[r2SCAN+rVV10] PbSnO3 (C2/m), +0.75% biaxial strain in the (001) plane: first-shell Sn bond distance (max.) = 2.177 Å, lattice strain perpendicular to the (001) planes = -0.542 %
[CHGNet 0.3.0 (machine-learned potential)] HfNbF6 (hafnium niobium fluoride) (Fm-3m): average volume per atom = 19.1 Å3/atom
[HSE06] BaCaTiSe4 (barium calcium titanium selenide) (P21/m): calculated direct gap E_g,dir = 2.610 eV
[GW (G₀W₀@PBEsol)] alpha-tantalum hemicarbide (P-3m1), +3% isotropic strain within the (11-20) plane: DOS near E_F (about ±0.2 eV) = 0.220 states/eV per atom
[PET-OMat-S (machine-learned potential)] TiNb3Co8 intermetallic (P3m1): elastic stiffness c44 = 69.11 GPa, ν_VRH = 0.297, polycrystalline longitudinal sound velocity = 5.978 km/s, polycrystalline shear wave velocity = 3.215 km/s, Debye temperature derived from elastic moduli = 459.8 K
[r2SCAN] yttrium orthovanadate (YVO4) (I41/amd), -2% isotropic strain within the (100) plane: calculated direct gap E_g,dir = 3.381 eV; vs lab value: unstrained YVO4 (I41/amd): optical gap 4.0 eV (approximate absorption edge)
[TASK] Fe5Si7 (iron silicide) (I4mm), -1% isotropic strain within the (001) plane: calculated band gap E_g = 0.00 eV
[SevenNet-l3i5 (machine-learned potential)] Sc2MnCuSi4 (scandium manganese copper silicide) (Amm2) (remark: without LO-TO splitting): highest optical phonon frequency at Γ = 386 cm^-1
[TPSSh] Al7 As2 Sb5 (R3m), +2% biaxial strain parallel to (0001), zero out-of-plane strain: calculated direct gap E_g,dir = 1.106 eV
[MN12-L] Cr4NiGaC2 (chromium nickel gallium carbide) (P-6m2), under uniaxial strain of +1.5% in the [11-20] direction: DOS near E_F (about ±0.2 eV) = 0.871 states/eV per atom
[PBE0-1/3] Li12As2BiP (Imm2), -3.6% uniaxial strain along [010]: calculated band gap E_g = 1.91 eV
[r2SCAN] ZrTaGaC (zirconium tantalum gallium carbide) (P-6m2): formation energy per atom = -0.71 eV/atom
[AM05] Ge4 Hf4 Mo1 Ta1 Zr2 (I4mm) (remark: doubtful: it includes the strain energy of another functional's geometry): formation energy per atom = -0.39 eV/atom
[r2SCAN] RhNiAgIn3 (Amm2): DOS near E_F (about ±0.2 eV) = 0.406 states/eV per atom
[r2SCAN+rVV10] AuRh7 (Fm-3m), +2.4% uniaxial strain along [110]: calculated band gap E_g = 0.00 eV
[PBEsol+D3] MgLi2SnS4 (magnesium lithium tin sulfide) (I-42m): electron effective mass = 0.32 m₀
[HSE06] AgCo2AlTe4 (silver cobalt aluminum telluride) (I-42m) (remark: not the ground state; doubtful: it relaxed to a cell whose proportions differ from the given one's by over 8%): average volume per atom = 26.1 Å3/atom
[SevenNet-l3i5 (machine-learned potential)] MnGa4 intermetallic (Im-3m), applied [110]–[001] shear of +3% (remark: not the ground state): strain energy per atom = 2.203 meV atom⁻¹, shear stress τ = 1.337 GPa
[r2SCAN] Ba4TiRuO8 (barium titanium ruthenium oxide) (Cmmm): formation energy per atom = -2.84 eV/atom
[HSE06+D3(BJ)] C6H6N4O2 (P-1), -2% biaxial strain in the (100) plane: calculated direct gap E_g,dir = 3.989 eV
[PBEsol] SrFe2Se6 (strontium iron selenide) (P-31m): DOS near E_F (about ±0.2 eV) = 0.792 states/eV per atom, spin polarisation of the electronic states near the Fermi level = 9.50 %, maximum spin magnetic moment on a single atom = 0.813 Bohr magnetons
[AM05] ordered Cd0.125Zn0.875Te (R3m) (remark: doubtful: it includes the strain energy of another functional's geometry): formation energy per atom = -0.28 eV/atom
[mBEEF] SrLa3Mg4 intermetallic (P4/mmm): DOS near E_F (about ±0.2 eV) = 1.076 states/eV per atom
[mBEEF] ordered In0.5Ga0.5N (Cmmm): calculated band gap E_g = 0.00 eV; vs lab value: In0.5Ga0.5N (alloy, wurtzite, P63mc): band gap 1.75 eV (film, 295 K, optical absorption)
[LAK] Zr2WSi2 (zirconium tungsten silicide) (P4/mbm), +0.8% isotropic strain within the (001) plane: DOS near E_F (about ±0.2 eV) = 0.292 states/eV per atom
[r2SCAN] RbLiCrO4 (rubidium lithium chromium oxide) (P63): average volume per atom = 16.4 Å3/atom; vs lab value: volume 16.92 Å³/atom (diffraction)
[PET-OMat-S (machine-learned potential)] Zr8In4Zn3Ga intermetallic (I4/mmm): average volume per atom = 20.4 Å3/atom
[TASK] MgV2ZrO6 (magnesium vanadium zirconium oxide) (R3), (0001)-layered antiferromagnetic order (remark: doubtful: the run may have ended in a false, metastable or unconverged electronic or spin state): net spin moment = 0.02 Bohr magnetons per atom
[r2SCAN+rVV10] VWB4 (Pmma): formation energy per atom = -0.42 eV/atom
[MACE-MPA-0 (machine-learned potential)] In2Sn7 (P-31m): wavenumber of the lowest-lying optical phonon at the Brillouin zone centre (negative if imaginary) = 22.66 cm^-1
[r2SCAN] Sn3GaN (tin gallium nitride) (Cmcm): DOS near E_F (about ±0.2 eV) = 0.365 states/eV per atom
[HSE06] ordered Si0.5Ge0.5 (P-4m2): calculated direct gap E_g,dir = 1.168 eV, median photon energy of the optical transitions = 4.606 eV